Calculated properties

r2SCAN predicts that SnHg3F6 (space group P2_1/c) has an atomic volume of 20.0 Å3/atom.

r2SCAN predicts that K3Sb2I7Br2 (space group C2) has an atomic volume of 43.4 Å3/atom.

r²SCAN+rVV10 predicts that FeAgSe2 (space group Pmc2_1) has an atomic volume of 23.6 Å3/atom.

r²SCAN+rVV10 gives Hg2CeO2F4 (space group P-3m1) an atomic volume of 13.8 Å3/atom.

r2SCAN gives KMgSO4F (space group P6_3) an atomic volume of 12.6 Å3/atom.

r2SCAN gives Ca3IrC4 (space group C2/m) (no spin) an atomic volume of 16.1 Å3/atom.

r2SCAN predicts that CdCN2 (space group R-3m) has an atomic volume of 13.2 Å3/atom. As measured, CdCN2 (R-3m) has a volume of 13.10 Å³/atom (diffraction).

HSE06 gives Lu2BO3F3 (space group R32) an atomic volume of 13.1 Å3/atom.

r2SCAN predicts that Ca2CSb (space group I4/mmm) has an atomic volume of 26.0 Å3/atom.

r2SCAN predicts that Au4Mg2Sr (space group I4/mmm) has an atomic volume of 20.5 Å3/atom.

r2SCAN predicts that Na5CN2 (space group R-3m) has an atomic volume of 23.9 Å3/atom.

HSE06 gives PdBe2S3 (space group P4_2/mmc) an atomic volume of 15.8 Å3/atom.

r2SCAN predicts that Pb3Li8 (space group R-3m) has an atomic volume of 18.9 Å3/atom. In experiments on it, the volume is 19.03 Å³/atom (diffraction).

HSE06 gives MgSe2O5 (space group Pbcn) an atomic volume of 13.5 Å3/atom.

r2SCAN gives Li3MgB4 (space group P-6m2) an atomic volume of 12.2 Å3/atom.

r2SCAN predicts that SrGeF4 (space group P4/nmm) has an atomic volume of 14.6 Å3/atom.

r2SCAN gives Ag3HS2 (space group R-3m) an atomic volume of 20.6 Å3/atom.

r²SCAN+rVV10 gives CdLi4P2 (space group P3m1) an atomic volume of 16.7 Å3/atom.

r²SCAN+rVV10 gives SnHgNa (space group P6_3/mmc) an atomic volume of 24.5 Å3/atom.

r2SCAN gives Pt2OsS6 (space group C2/m) an atomic volume of 17.6 Å3/atom.

r2SCAN gives Bi2Na5H (space group Immm) an atomic volume of 27.6 Å3/atom.

r²SCAN+rVV10 gives AgSbI4 (space group C2/c) an atomic volume of 37.1 Å3/atom.

r2SCAN predicts that K3RhGe (space group P4/nmm) has an atomic volume of 44.9 Å3/atom.

r2SCAN gives Sc2CF2 (space group P-3m1) an atomic volume of 12.6 Å3/atom.

r²SCAN+rVV10 gives MgKI3 (space group P6_3/m) an atomic volume of 38.3 Å3/atom.

HSE06+D3 predicts that CdLaI5 (space group C2/m) has an atomic volume of 36.0 Å3/atom.

r2SCAN predicts that LiCuH3 (space group Pm-3m) has an atomic volume of 7.4 Å3/atom.

r²SCAN+rVV10 gives ordered GeTe0.5Se0.5 (space group P6_3mc) an atomic volume of 26.0 Å3/atom.

r2SCAN gives Sc2CS (space group R-3m) an atomic volume of 15.3 Å3/atom.

r²SCAN+U predicts that Ac2CoFeO6 (space group C2/m) has an atomic volume of 12.4 Å3/atom.

r²SCAN+rVV10 predicts that Li2MgB2 (space group R-3m) has an atomic volume of 13.5 Å3/atom.

r2SCAN gives Be3Pt4 (space group I4_1/amd) an atomic volume of 12.3 Å3/atom.